Calculated properties

r2SCAN+D3(BJ) predicts that TiIn2CaO6 [R3] (at 9 GPa) has a calculated direct gap E_g,dir of 3.681 eV.
r2SCAN gives NbWTa2 [F-43m] an electronic density of states near the Fermi level (within about 0.2 eV) of 1.023 states/eV per atom, a Fermi velocity averaged over the Fermi surface of 6.262 10⁵ m/s, a shear modulus (VRH average) of 64.83 GPa, a Young's modulus (Voigt–Reuss–Hill average) of 177.2 GPa, a C11 of 323.3 GPa and a C12 of 171.7 GPa.
r2SCAN gives Cs3F2Cl [P-3m1] an electron band mass of 0.43 m_0.
r2SCAN+D3(BJ) gives Sn2VSe6 [R-3] (remark: not the ground state; doubtful) a lowest zone-center optical phonon frequency (negative if imaginary) of -123.6 cm-1.
r2SCAN0 predicts that MgCd6S7 [R3m] has a calculated band gap of 3.26 eV.
r2SCAN predicts that HfNi2Si2 [I4/mmm] (at 10 GPa) (remark: without LO-TO splitting) has a highest Γ-point phonon frequency of 560 cm-1.
SCAN+rVV10 gives AlLu [Pm-3m] (+1.6% uniaxial strain along [001]) a calculated band gap of 0.00 eV.
r2SCAN+rVV10 gives TiAl3-type Ga3Nb an average volume per atom of 15.6 Å³/atom. In the lab, it shows a volume of 15.69 Å³/atom (diffraction).
HSE06 gives GaAu2Sc [Fm-3m] a calculated band gap of 0.00 eV.
PBE0 predicts that Hg2Zn2Se2STe [Pm] has an E_mix (ref. Hg4Se2STe and Zn4Se2STe, both Pm) of 5.768 meV/atom.
r2SCAN predicts that HgGa2S2Se2 [C2] (+4.5% shear strain between [100] and [010]) has a static ε_r of 12.0.
SevenNet-0 (machine-learned potential) predicts that CuAuLaCa [Amm2] has an incompressibility of 53 GPa.
PET-OMAD-S (machine-learned potential) gives hcp Pb [P63/mmc] (started as C2/m) (remark: without LO-TO splitting) a highest Γ-point phonon frequency of 61 cm-1.
PBEsol predicts that WVZr [P4/nmm] (on the lattice of TiVW) has an electrical resistivity at 300 K of 31.0 μΩ-cm.
r2SCAN predicts that Al2GeSe [I-42d] has an electron band mass of 0.34 m_0.
rev-vdW-DF2 gives N [C2/c] (-2% uniaxial strain along [001]) a strain energy per atom of 0.120 meV/atom and a uniaxial stress (+ tensile, − compressive) of -0.063 GPa.
PET-MAD-S 1.6 (machine-learned potential) predicts that AlVO4 [Cmcm] has an average volume per atom of 10.8 Å³/atom.
r2SCAN predicts that ordered Sn0.5Si0.125Ge0.375 [Cm] (-0.5% uniaxial strain along [001]) has a strain energy per atom of 0.207 meV/atom and a uniaxial stress (+ tensile, − compressive) of -0.449 GPa.
HSE12 predicts that LaS2 [C2/m] has a calculated direct gap E_g,dir of 3.716 eV.
r2SCAN gives Zn2GaPN4 [I-4] (remark: without LO-TO splitting) a highest Γ-point phonon frequency of 884 cm-1.
evGW0@r2SCAN predicts that HgCs2Te2 [I4/mmm] has a calculated direct gap E_g,dir of 3.652 eV and an optical transition energy (median) of 6.985 eV.
r2SCAN+SOC gives Pb4Mg3S7 [R-3m] (+1.5% uniaxial strain along [0001]) an electronic density of states near the Fermi level (within about 0.4 eV) of 0.050 states/eV per atom.
WC gives CaKSb [P4/nmm] an optical transition energy (median) of 3.235 eV.
MS2 gives Al2InNAs2 [I-4m2] (+2% biaxial strain in the (001) plane) a calculated band gap of 0.16 eV.
PBEsol predicts that Ru3Ni [Pmm2] has a lowest zone-center optical phonon frequency (negative if imaginary) of 140.2 cm-1, an electron-phonon interaction constant lambda of 0.432 and a mean free path of electrons at 300 K of 5.064 nm.
PBEsol gives LiNb3O8 [Cm] (at 2 GPa) a static ε_r of 28.0. In the lab, LiNb3O8 (P21/c) at ambient pressure shows a static permittivity of 34.
LDA gives BeHgS2 [P-4m2] a Debye temperature from elastic constants of 288.9 K.
r2SCAN gives Ni3Sc2Y [P4/mmm] (on the lattice of YSc2Pd3) an electronic density of states near the Fermi level (within about 0.2 eV) of 0.735 states/eV per atom, a Drude plasma energy ħω_p averaged over directions of 5.280 eV, an in-plane Drude plasma frequency of 5.455 eV, a c-axis Drude plasma frequency of 4.911 eV, a product of resistivity and electron mean free path, averaged over directions of 9.323 10⁻¹⁶ Ω m² and a basal-plane resistivity scaling figure of merit (ρ_0λ) of 9.120 10⁻¹⁶ Ω m².
HSE06+BSE predicts that Ar [Pm-3n] has a binding energy of the lowest zero-momentum exciton of 2.496 eV, an optical gap (lowest bright exciton) of 7.473 eV and a n_BSE(589 nm) of 1.362. Experiment gives Ar (solid, Fm-3m) an exciton binding energy of 2.36 eV (depends on the exciton model applied) and a refractive index of 1.29 (at 488 nm, 60 K).
MACE-MPA-0 (machine-learned potential) predicts that SnCdPb2Se4 [R3m] has an incompressibility of 48 GPa.
BEEF-vdW gives ordered PbGe0.25Sn0.75 [P2] an electronic density of states near the Fermi level (within about 0.2 eV) of 0.256 states/eV per atom.
LDA gives InYAgNaI6 [R3] (remark: doubtful) an electron band mass of 1.01 m_0.